How well do first-principles methods describe C2H5Li2NO6S (Pna21)?

Volume. Calculations give 8.91 Å³/atom with r2SCAN+rVV10. In the lab it is 9.25 Å³/atom (293 K, diffraction).